Calculated properties

## Ga4As3P in P-43m, cubic
r2SCAN results
bulk modulus: 76 GPa

## Mg11Mn2O13 (magnesium manganese oxide) in Immm, orthorhombic
r2SCAN+U results
bulk modulus: 165 GPa

## AcGaO3 (actinium gallium oxide) in Pm-3m, cubic
r2SCAN results
bulk modulus: 191 GPa

## Sc3Si5 (scandium silicide) in P-62m, hexagonal
r2SCAN+rVV10 results
bulk modulus: 104 GPa

## spinel cobalt(II) chromite in Fd-3m, cubic
r2SCAN+rVV10 results
bulk modulus: 206 GPa
lab value: bulk modulus = 209 GPa (powder, synchrotron XRD in diamond anvil cell)

## Ba24FeSn7O40 (barium iron tin oxide) in C2, monoclinic
r2SCAN results
bulk modulus: 46 GPa

## MgAl2Se4 in I-4
r2SCAN+rVV10 results
bulk modulus: 40 GPa

## Hf2In4Ga intermetallic in P4/mbm, tetragonal
r2SCAN results
bulk modulus: 86 GPa

## Zr5CuIn3 in P-62m
PBEsol results
bulk modulus: 109 GPa

## Zn5In2S8 (zinc indium sulfide) in C2, monoclinic
r2SCAN results
bulk modulus: 56 GPa

## Mn2FeTaO6 in R3
r2SCAN+U results
bulk modulus: 182 GPa

## CoZr2O5 in Cmcm
r2SCAN+U results
bulk modulus: 162 GPa